DFT results

W2NbCN2 in P-6m2, #187
functional: PBEsol
computed band gap: 0.0 eV

Mn3Mg2LiO8 in R3m, #160, P = 5 GPa
functional: PBEsol
net moment: 0.6 μB/atom

rhombohedral antimony
functional: r2SCAN
volume: 31 Å³/atom
experiment: volume = 30.14 Å³/atom (diffraction)

LiGaS2 in P21
functional: PET-OMAD-S+D3(BJ) (machine-learned potential)
shear modulus (Hill average): 19.73 GPa
Young's modulus (Hill average): 51.89 GPa
highest zone-centre vibration of the computed cell: 457.8 cm⁻¹
energy relative to the Pna21 order: 47.00 meV/atom
Poisson's ratio (Hill average): 0.315
longitudinal speed of sound in a polycrystal: 4.886 km/s

CuAg2Mn3 in P3m1, #156
functional: PBE
remark: doubtful
density of states within about 0.4 eV of the Fermi level: 0.885 states/eV per atom
spin polarisation near the Fermi level: -20.82 %
largest spin moment on one atom: 3.598 μB

Li2HOI in Pnma, #62
functional: PBE+D3(BJ)
energy of formation: -1.6 eV/atom

bismuth oxyselenide in I4/mmm, #139, +1.2% biaxial strain parallel to (110)
functional: PET-OMAD-S (machine-learned potential)
lowest optical phonon at the zone centre (negative if imaginary): 35.51 cm⁻¹

PbTaCSn in P3m1, #156
functional: PBEsol
density of states within about 0.2 eV of the Fermi level: 0.630 states/eV per atom

BaFeO3 in Pm-3m, +0.75% shear strain between [001] and [110]
functional: HSE06
largest spin moment on one atom: 3.520 μB

zinc-blende gallium arsenide
functional: PBE+D3(BJ)
remark: without LO-TO splitting
top optical phonon: 268 cm-1
experiment: highest zone-centre phonon = 268.2 cm⁻¹ (far-infrared ellipsometry)

GeC3O8 in C2, #5
functional: mBJ
mean electron mass: 1.06 m_e

alpha-lithium oxide, (111) biaxial strain, ε∥ = +2%, ε⊥ = 0
functional: r2SCAN
mean distance to the nearest neighbour: 1.987 Å
shortest distance from O to its first shell of neighbours: 1.987 Å
longest distance from O to its first shell of neighbours: 2.008 Å

In3PSb2 in I4/mmm, #139
functional: r2SCAN+rVV10
computed band gap: 0.0 eV

MgZnO2 in R-3m, -1.5% uniaxial strain along [11-20]
functional: r2SCAN
lattice constant c: 29.42 Å
density: 5.352 g/cm³
mean distance to the nearest neighbour: 2.097 Å
shortest distance from O to its first shell of neighbours: 2.084 Å
longest distance from O to its first shell of neighbours: 2.159 Å
mean transverse strain: 0.388 %

BiCdS2Cl in Pnma, #62, -3% biaxial strain parallel to (100)
functional: PBE
computed band gap: 2.1 eV

tungsten diselenide in Pa-3, #205
functional: GFN1-xTB (tight binding)
density of states within about 0.4 eV of the Fermi level: 1.337 states/eV per atom
shear modulus (Hill average): 57.50 GPa
Young's modulus (Hill average): 162.1 GPa
energy relative to the trigonal prismatic (2H) structure: 388.5 meV/atom
Poisson's ratio (Hill average): 0.410
longitudinal speed of sound in a polycrystal: 6.195 km/s
experiment: WSe2 (P63/mmc): Young's modulus = 258.6 GPa (monolayer)